First-principles data

| Compound | Symmetry | Case | measured | Theory | Remark | Result |
|---|---|---|---|---|---|---|
| TiMoHfO9 | P4mm | with the lattice vectors of TiMoIrO9 | - | DFT-HSE06 | doubtful: it relaxed to a cell whose proportions differ from the given one's by over 8% | calculated band gap 0.00 eV |
| Ni3In2Te2 | C2/m | - | - | DFT-r2SCAN | - | atomic volume 19.4 Å³ per atom |
| W6Ni7 | R-3m | - | - | PET-OMat-S (machine-learned potential) | - | atomic volume 13.0 Å³ per atom |
| Ni2CuIn5 | Imm2 | at 4 GPa | - | PET-OMAD-S (machine-learned potential) | - | atomic volume 18.3 Å³ per atom |
| Rh3CuAl4 | Pmmm | - | - | DFT (LDA) | - | calculated band gap 0.00 eV |
| Y3ScO6 | R-3 | at 16 GPa | - | GLLB-SC | - | calculated band gap 8.52 eV |
| LiBa2CuAs2 | P-6m2 | - | - | N12 | - | calculated Eg (direct) 0.403 eV |
| CoCuSb | F-43m | - | - | WC | - | N(E) within ~0.2 eV of EF 0.914 states/eV per atom; mean Fermi speed 4.446 10⁵ m/s |
| RbAlSe2O8 | P-3m1 | - | - | optB88-vdW | - | me* 0.50 m_e |
| In2Fe2STe3 | P3m1 | - | - | r2SCAN+D3(BJ) | - | atomic volume 29.2 Å³ per atom |
| TiVCr2N4 | Pmm2 | at 4.5 GPa | - | mBEEF | - | power reflection coefficient at 589 nm 38.88 %; refractive index at a wavelength of 589 nm 2.513; optical constant k at λ = 589 nm 2.026; refractive index at a wavelength of 193 nm 2.200; optical constant k at λ = 193 nm 1.735 |
| C23H25NO4 | P-1 | at 2 GPa | C23H25NO4 (P-1) at ambient pressure: volume 9.66 Å³/atom (173 K, diffraction) | HSE06+D3 | - | atomic volume 8.3 Å³ per atom |
| AlB2-type TaB2 | P6/mmm | +1.2% uniaxial strain along [11-20] | - | DFT-r2SCAN | - | N(E) within ~0.2 eV of EF 0.323 states/eV per atom; mean Fermi speed 8.969 10⁵ m/s; E_strain 2.090 meV atom⁻¹; stress along the uniaxial loading direction (positive for tension) 5.883 GPa |
| Pd4PtTe | C2/m | - | - | DFT-PBEsol | - | heat of formation -0.17 eV atom⁻¹ |
| ZnAl2O4 | Cmcm | - | ZnAl2O4 (spinel, Fd-3m): density 4.615 g/cm³ (X-ray density) | DFT-r2SCAN | - | lattice parameter a 2.778 Å; lattice parameter b 9.187 Å; c-axis lattice parameter 9.478 Å; density ρ 5.033 g/cm^3; average distance from each atom to its closest neighbor 1.906 Å |
| SrCuNiP2 | F222 | F222-ordered | - | optPBE-vdW | - | calculated band gap 0.00 eV |